DFT results

DFT (PBEsol) run on ScAgS2 (space group R3m) finished: cell volume per atom = 20.1 Å3/atom
DFT (PBE) run on A15 Nb3Ga (space group Pm-3n) finished: cell volume per atom = 17.3 Å3/atom; vs measured: volume = 17.21 Å³/atom (diffraction)
SCAN run on TaRuN2 (space group P-6m2) finished: cell volume per atom = 10.5 Å3/atom
bond-order (force field) run on ordered Cd0.5Zn0.5Te (space group P3m1) finished: cell volume per atom = 30.7 Å3/atom
DFT (PBE) run on CaCu2O2 (space group I4_1/amd), uniaxial strain ε = +1.6% along [110] finished: cell volume per atom = 13.6 Å3/atom
optB88-vdW run on ScNbPS2 (space group R3m) finished: cell volume per atom = 19.6 Å3/atom
DFT (PBEsol) run on MgZnHf2O6 (space group R3) finished: cell volume per atom = 11.4 Å3/atom
DFT (PBE) run on GaAlNSb (space group P3m1) finished: cell volume per atom = 18.1 Å3/atom
optB88-vdW run on fcc silver finished: cell volume per atom = 17.8 Å3/atom; vs measured: volume = 17.05 Å³/atom (293 K, diffraction)
GFN1-xTB (tight binding) run on ordered In0.2Ga0.8N (space group R3m) finished: cell volume per atom = 13.7 Å3/atom
PET-MAD-S 1.6 (machine-learned potential) run on YScAlN3 (space group C2/c) finished: cell volume per atom = 11.6 Å3/atom
DFT-LDA run on ordered GaP0.5As0.5 (space group Pm), -1.2% isotropic strain within the (010) plane finished: cell volume per atom = 20.5 Å3/atom
r2SCAN+rVV10 run on GaBNP (space group P3m1) finished: cell volume per atom = 13.2 Å3/atom
r2SCAN+rVV10 run on SnGe2N4 (space group Imma), -2% isotropic strain within the (001) plane finished: cell volume per atom = 10.7 Å3/atom
rev-vdW-DF2 run on ordered FeS0.5Se0.5 (space group P4/nmm), +1.5% isotropic strain within the (001) plane (remark: doubtful) finished: cell volume per atom = 17.2 Å3/atom
MACE-MPA-0 (machine-learned potential) run on HfMoCN (space group P-6), at 8 GPa finished: cell volume per atom = 11.5 Å3/atom